First-principles data

| Crystal | Space group | Method | Bulk modulus [GPa] | measured |
|---|---|---|---|---|
| hexagonal Ru1 W1 | P6̄m2 | DFT-PBEsol | 326 | - |
| monoclinic Co2 Ge4 Ir1 Pd1 | Pm | PET-OMat-S (machine-learned potential) | 144 | - |
| zincblende SiGe | - | GFN1-xTB (tight binding) | 76 | - |
| rocksalt ScN | - | DFT-PBEsol | 215 | bulk modulus = 221 GPa (powder, synchrotron XRD in a diamond anvil cell to 53.9 GPa) |